DFT results

At the GGA-PBEsol level, ordered NbSe₀.₂S₀.₈ (P6̄m2, #187) shows a cell volume per atom of 15.6 Å^3/atom.
According to r²SCAN, WNb₂La₂BaO₁₂ (C2/c, #15) has a cell volume per atom of 14.9 Å^3/atom.
Experimentally, PbSe (Fm-3m) has a volume of 28.67 Å³/atom (298 K, diffraction). According to r²SCAN, rock-salt lead monoselenide (Fm3̄m, #225) has a cell volume per atom of 29.5 Å^3/atom.
At the r²SCAN level, K4CaP14 (P1) shows a cell volume per atom of 29.7 Å^3/atom.
According to r²SCAN, Ge₂As₂S₇ (P1̄, #2) has a cell volume per atom of 28.4 Å^3/atom.
According to r²SCAN, B6TeO12 (R-3) has a cell volume per atom of 12.1 Å^3/atom.
According to r²SCAN, Pt8Ir2Te3Se17 (Pm) has a cell volume per atom of 23.6 Å^3/atom.
According to r²SCAN, Re₈BC (P6̄m2, #187) has a cell volume per atom of 12.9 Å^3/atom.